{"compound": "InSc3Se3S3", "space_group": "R3", "system": "2/2 superlattice", "method": "HSE06 hybrid DFT", "energy of formation [eV/atom]": -1.64}
{"compound": "rock-salt InAs", "space_group": "Fm-3m", "method": "vdW-DF-cx", "volume [Å³/atom]": 23.2, "lab value": "InAs (F-43m): volume = 27.79 Å³/atom (diffraction)"}
{"compound": "AuAgKFrTe2", "space_group": "P-3m1", "system": "2/2 superlattice", "method": "HSE06 hybrid DFT", "remark": "doubtful: the gap is so narrow that the bands may be inverted", "hole mass (harmonic mean over directions) [m_e]": 0.046}
{"compound": "Zn4EuBaSi3Ge", "space_group": "Cm", "system": "2/2 superlattice", "method": "r2SCAN meta-GGA", "density of states within about 0.4 eV of the Fermi level [states/eV per atom]": 0.415, "spin polarisation near the Fermi level [%]": 60.21, "largest spin moment on one atom [μB]": 6.884}
{"compound": "GeSb2Se4", "system": "sheet", "method": "DFT-LDA", "remark": "doubtful: it includes the strain energy of another functional's geometry", "energy of formation [eV/atom]": -0.18}
{"compound": "Na4SiGeO6", "space_group": "Cm", "system": "1/1 superlattice", "method": "r2SCAN+rVV10", "hole mass (harmonic mean over directions) [m_e]": 3.764}
{"compound": "antiperovskite Y3AlC", "method": "HSE06 hybrid DFT", "remark": "doubtful: it includes the strain energy of another functional's geometry", "energy of formation [eV/atom]": -0.57}
{"compound": "anatase-type ZrO2", "method": "DFT (PBEsol)", "bulk modulus [GPa]": 184, "lab value": "ZrO2 (P21/c): bulk modulus = 187 GPa (single crystal, average of single-crystal elastic constants from Brillouin scattering)"}
{"compound": "Ba2HFI2", "space_group": "P-4m2", "system": "1/1 superlattice", "method": "WC", "mean electron mass [m_e]": 0.50}
{"compound": "Nb6CoRh", "space_group": "P-4m2", "system": "2 + 2 superlattice", "method": "HSE06 hybrid DFT", "calculated band gap [eV]": 0.00}
{"compound": "WMnO4", "space_group": "Cmcm", "method": "r2SCAN0", "remark": "not the ground state", "net moment [μB/atom]": 0.83}
{"compound": "AlInCu2S2TeSe", "space_group": "P1", "system": "2/2 superlattice", "method": "r2SCAN meta-GGA", "energy of formation [eV/atom]": -0.64}